Calculated properties

With DFT (PBEsol), we obtain for SrMgSe2 in R-3m, no. 166 (remark: without LO-TO splitting) a highest-frequency Γ mode without LO–TO splitting of 253 cm⁻¹.
With DFT (PBEsol), we obtain for YSc2GaN4 in C2/m (remark: without LO-TO splitting) a highest-frequency Γ mode without LO–TO splitting of 628 cm⁻¹.
Calculations on RbCuTe in P4/nmm, no. 129 (+1% (001) biaxial strain) with PET-OMAD-S (machine-learned potential) (remark: without LO-TO splitting) yield a highest-frequency Γ mode without LO–TO splitting of 132 cm⁻¹.
With DFT (PBE), we obtain for fluorite CdF2 in Fm-3m (remark: without LO-TO splitting) a highest-frequency Γ mode without LO–TO splitting of 287 cm⁻¹. Measurements on it find a highest zone-centre phonon of 315 cm⁻¹ (300 K, Raman scattering).
Calculations on CuAu-ordered AlGaAs2 in P-4m2 with DFT (PBE) (remark: without LO-TO splitting) yield a highest-frequency Γ mode without LO–TO splitting of 358 cm⁻¹.
Calculations on BaSrRuTiO6 in F-43m, no. 216 with MACE-MPA-0 (machine-learned potential) (remark: without LO-TO splitting) yield a highest-frequency Γ mode without LO–TO splitting of 719 cm⁻¹.
With DFT (PBE), we obtain for indium antimonide-I (+3% biaxial strain parallel to (001), zero out-of-plane strain) (remark: without LO-TO splitting) a highest-frequency Γ mode without LO–TO splitting of 153 cm⁻¹. Experimentally, unstrained InSb (zincblende, F-43m) has a highest zone-centre phonon of 179.6 cm⁻¹ (300 K, polarized micro-Raman).
Calculations on FeCo2Ni in P4/mmm, no. 123 with SevenNet-l3i5 (machine-learned potential) (remark: without LO-TO splitting) yield a highest-frequency Γ mode without LO–TO splitting of 348 cm⁻¹.